{"formula": "ordered Ge1.5Si1.5N4", "sg": "R3, #146", "xc": "LDA", "remark": "doubtful: it includes the strain energy of another functional's geometry", "formation energy per atom [eV atom⁻¹]": -0.95}
{"formula": "ordered Ga0.75Al0.25As0.75Sb0.25", "sg": "Pmm2, #25", "xc": "HSEsol", "theoretical band gap Eg [eV]": 1.09}
{"formula": "LiBiTi2O6", "sg": "Pmm2, #25", "case": "+2.4% uniaxial strain along [100], other dimensions held", "xc": "PBE", "remark": "doubtful", "hole effective mass (harmonic mean over directions) [m_e]": 1.954}
{"formula": "ZrTaSi4", "sg": "F222, #22", "xc": "rSCAN", "density of electronic states g(E) within roughly 0.2 eV on either side of the Fermi level [states/eV per atom]": 0.205}
{"formula": "CdHgSbCl", "sg": "P3m1, #156", "case": "at 0.5 GPa", "xc": "SevenNet-l3i5 (machine-learned potential)", "mean atomic volume [Å3/atom]": 35.5}
{"formula": "ordered Mg0.75Zn0.25O", "sg": "Pm-3m, #221", "xc": "PBE", "polycrystalline transverse sound velocity [km s⁻¹]": 4.870, "θD from the mean sound velocity [K]": 750.9}
{"formula": "cubic Ca3PCl3", "xc": "PET-OMat-S (machine-learned potential)", "formation energy per atom [eV atom⁻¹]": -2.14}
{"formula": "TlAgI2", "sg": "P4/mmm, #123", "xc": "r2SCAN+rVV10", "theoretical band gap Eg [eV]": 0.73}
{"formula": "ordered Ga0.75Al0.25As", "sg": "P3m1, #156", "case": "+1.5% uniaxial strain along [0001], other dimensions held", "xc": "MACE-MPA-0+D3(BJ) (machine-learned potential)", "ΔE vs. the undeformed cell [meV per atom]": 2.536, "axial stress under uniaxial loading (tensile positive) [GPa]": 2.313}
{"formula": "WSi2", "sg": "Fm-3m, #225", "xc": "r²SCAN", "ρ [g cm⁻³]": 7.950, "mean nearest-neighbour (NN) spacing [Å]": 2.534, "cell parameter a [Å]": 5.853, "shortest interatomic distance involving W [Å]": 2.534, "measured": "WSi2 (tetragonal, I4/mmm): density 9.87 g/cm³ (theoretical density)"}
{"formula": "ErS", "sg": "F-43m", "xc": "PET-OMat-S (machine-learned potential)", "total energy with respect to the NaCl-type structure [meV per atom]": 422.9}
{"formula": "SrNiOTe", "sg": "Cmcm", "xc": "PBEsol", "remark": "doubtful", "density of electronic states g(E) within roughly 0.2 eV on either side of the Fermi level [states/eV per atom]": 0.430}
{"formula": "In2GaPAs2", "sg": "Cm, #8", "case": "+2% biaxial strain in the (001) plane, other dimensions held", "xc": "PBEsol", "mean nearest-neighbour (NN) spacing [Å]": 2.490, "minimum first-shell coordination distance d_min of Ga [Å]": 2.390, "distance from Ga to its farthest first-shell neighbor [Å]": 2.521}
{"formula": "Y5Sb3", "sg": "P6_3/mcm, #193", "xc": "WC", "density of electronic states g(E) within roughly 0.4 eV on either side of the Fermi level [states/eV per atom]": 0.764}
{"formula": "Y2PtZn", "sg": "P4/mmm", "case": "+0.5% biaxial strain in the (001) plane", "xc": "PBEsol", "remark": "without LO-TO splitting", "maximum zone-center phonon frequency (no LO-TO splitting) [cm⁻¹]": 189}
{"formula": "Al2CS", "sg": "R3m, #160", "xc": "SevenNet-l3i5+D3(BJ) (machine-learned potential)", "stiffness matrix element C44 [GPa]": 34.50}
{"formula": "Al3B3N5As", "sg": "Amm2, #38", "xc": "PBEsol", "theoretical band gap Eg [eV]": 0.73}
{"formula": "ordered In0.4Sc0.2Al0.4N", "sg": "R3m, #160", "xc": "PBE", "hole effective mass (harmonic mean over directions) [m_e]": 0.644}
{"formula": "WMo3N4", "sg": "P-3m1", "case": "+3% biaxial strain in the (0001) plane", "xc": "PBE", "density of electronic states g(E) within roughly 0.2 eV on either side of the Fermi level [states/eV per atom]": 0.421, "ΔE vs. the undeformed cell [meV per atom]": 35.42, "average in-plane normal stress (+ tensile, − compressive) [GPa]": 18.23}
{"formula": "ScInCS", "sg": "P3m1, #156", "xc": "PBE+D3(BJ)", "G_VRH [GPa]": 21.12, "Hill-averaged Young's modulus [GPa]": 56.92, "stiffness matrix element C11 [GPa]": 115.1, "stiffness matrix element C12 [GPa]": 50.71, "stiffness matrix element C13 [GPa]": 36.23}
{"formula": "InSbTe3", "sg": "R3m, #160", "case": "+1% uniaxial strain along [11-20]", "xc": "PBE+D3(BJ)", "mean atomic volume [Å3/atom]": 30.9}
{"formula": "Ru2GeSi", "sg": "P4/mmm", "case": "+1% biaxial strain in the (110) plane", "xc": "r²SCAN", "remark": "doubtful", "mean Fermi velocity ⟨vF⟩ [10⁵ m/s]": 8.005}
{"formula": "ScZnInO4", "sg": "R3m, #160", "case": "+4.5% shear strain between [0001] and [1-100]", "xc": "LDA", "ΔE vs. the undeformed cell [meV per atom]": 4.117, "τ_shear [GPa]": 2.384}
{"formula": "W2Rh3Co3", "sg": "Amm2, #38", "case": "+2% uniaxial strain along [001]", "xc": "SevenNet-l3i5 (machine-learned potential)", "axial stress under uniaxial loading (tensile positive) [GPa]": 3.217}
{"formula": "wurtzite Si0.5Ge0.5", "sg": "P6_3mc, #186", "xc": "GFN1-xTB (tight binding)", "lowest Γ-point phonon frequency excluding acoustic modes (imaginary reported as negative) [cm⁻¹]": 62.44}
{"formula": "wurtzite CdSe", "case": "-1.6% biaxial strain in the (11-20) plane", "xc": "PBE", "ΔE vs. the undeformed cell [meV per atom]": 2.991, "average in-plane normal stress (+ tensile, − compressive) [GPa]": -0.990}
{"formula": "Mg2SeTe", "sg": "R3m", "xc": "HSE06", "theoretical direct band gap [eV]": 2.603}
{"formula": "In3Ga3Al2As8", "sg": "P3m1", "xc": "r²SCAN", "theoretical direct band gap [eV]": 0.205}
{"formula": "sphalerite (ZnS)", "case": "at 6 GPa", "xc": "SevenNet-l3i5 (machine-learned potential)", "mean atomic volume [Å3/atom]": 18.8, "measured": "ZnS (F-43m) at ambient pressure: volume 20.51 Å³/atom (diffraction)"}
{"formula": "ordered ZnS0.5Te0.5", "sg": "P-4m2, #115", "case": "-2.25% biaxial strain in the (110) plane", "xc": "rev-vdW-DF2", "electron band mass [m_e]": 0.10}
{"formula": "Fe3Co10Mn", "sg": "P3m1, #156", "xc": "r²SCAN", "net magnetization [μB/atom]": 1.98}
{"formula": "Sc2GaN3", "sg": "I4/mmm, #139", "xc": "PET-OMat-S (machine-learned potential)", "lowest Γ-point phonon frequency excluding acoustic modes (imaginary reported as negative) [cm⁻¹]": -54.17}